With EAM (force field), we obtain for Fe<sub>2</sub>CoNi<sub>2</sub> (No. 107) (remark: doubtful: it relaxed to a cell whose proportions differ from the given one's by over 8%) a volume of 11.4 Å³/atom.

With MACE-MPA-0 (machine-learned potential), we obtain for IrPd<sub>2</sub>NiGe<sub>2</sub> (No. 115) (-1.2% [100] uniaxial strain) a volume of 14.9 Å³/atom.

Calculations on FeNiB (Ima2) (at 16 GPa) with PBEsol yield a volume of 8.2 Å³/atom.

With r2SCAN+D3(BJ), we obtain for GaB<sub>3</sub>N<sub>4</sub> (No. 12) a volume of 10.0 Å³/atom.

Experiment gives unstrained InP (F-43m) a volume of 25.27 Å³/atom (diffraction). Calculations on zinc-blende InP (F-43m) (+0.5% biaxial strain in the (001) plane) with PBE yield a volume of 26.6 Å³/atom.

Calculations on La3Sb5O12 (I-43m) with PBEsol yield a volume of 17.1 Å³/atom.

With PET-OMAD-S (machine-learned potential), we obtain for TaSiGe<sub>2</sub> (No. 115) a volume of 22.6 Å³/atom.

Calculations on CuZnSn<sub>2</sub>O<sub>6</sub> (No. 146) with PBE yield a volume of 11.7 Å³/atom.

With GFN1-xTB (tight binding), we obtain for Al5PAs4 (R3m) (+0.5% biaxial strain in the (0001) plane) a volume of 21.7 Å³/atom.

Calculations on ordered MoS<sub>1.5</sub>Se<sub>0.5</sub> (No. 11) (under biaxial strain of +1.2% in the (001) plane) with rev-vdW-DF2 yield a volume of 18.9 Å³/atom.

Calculations on GeIn<sub>2</sub>Te<sub>4</sub> (No. 166) with PET-MAD-S 1.6 (machine-learned potential) yield a volume of 29.8 Å³/atom.

With PET-OMat-S (machine-learned potential), we obtain for Fe<sub>3</sub>Co<sub>2</sub>Ni (No. 123) a volume of 11.5 Å³/atom.